First-principles data

In the lab, CoSi (P213) shows a highest zone-centre phonon of 420 cm⁻¹ (single crystal, infrared reflectivity).
Q: What does r2SCAN give for B20 cobalt monosilicide (remark: without LO-TO splitting)?
A: The maximum zone-center phonon frequency (no LO-TO splitting) is 446 cm⁻¹.

Task: estimate the PBE result for BSb [F-43m] (remark: without LO-TO splitting).
Answer: maximum zone-center phonon frequency (no LO-TO splitting) 586 cm⁻¹

Q: What does PET-OMat-S (machine-learned potential) give for rhombohedral FeRuBi2O6 [R3] (remark: not the ground state; without LO-TO splitting)?
A: The maximum zone-center phonon frequency (no LO-TO splitting) is 609 cm⁻¹.

Task: estimate the PET-OMat-S (machine-learned potential) result for rhombohedral SnPbPCl [R3m] (remark: without LO-TO splitting).
Answer: maximum zone-center phonon frequency (no LO-TO splitting) 219 cm⁻¹

Q: What does PET-MAD-S 1.6 (machine-learned potential) give for SnSi4C5 [P3m1] (remark: without LO-TO splitting)?
A: The maximum zone-center phonon frequency (no LO-TO splitting) is 935 cm⁻¹.

Task: estimate the PBEsol result for a sheet of NbWS4 (+0.8% biaxial strain in its plane) (remark: without LO-TO splitting).
Answer: maximum zone-center phonon frequency (no LO-TO splitting) 394 cm⁻¹

Q: What does PBEsol give for trigonal zinc silicon nitride [P3m1] (remark: without LO-TO splitting)?
A: The maximum zone-center phonon frequency (no LO-TO splitting) is 999 cm⁻¹.

Task: estimate the PBE result for TiAl [P-6m2] (+2% biaxial strain in the (0001) plane) (remark: without LO-TO splitting).
Answer: maximum zone-center phonon frequency (no LO-TO splitting) 339 cm⁻¹

Q: What does PBEsol give for hexagonal AlScY2O6 [P-6m2] ((0001) biaxial strain, ε = +0.5%) (remark: without LO-TO splitting)?
A: The maximum zone-center phonon frequency (no LO-TO splitting) is 830 cm⁻¹.

Experimentally, BAs (zinc blende, F-43m) has a highest zone-centre phonon of 698 cm⁻¹ (single crystal, 294 K, Raman spectroscopy).
Task: estimate the PBE result for wurtzite BAs [P63mc] (remark: without LO-TO splitting).
Answer: maximum zone-center phonon frequency (no LO-TO splitting) 685 cm⁻¹

Q: What does PBEsol give for YScN2 [P4/mmm] (remark: without LO-TO splitting)?
A: The maximum zone-center phonon frequency (no LO-TO splitting) is 530 cm⁻¹.

Q: What does LDA give for HfZrO4 [P4/mmm] (remark: without LO-TO splitting)?
A: The maximum zone-center phonon frequency (no LO-TO splitting) is 700 cm⁻¹.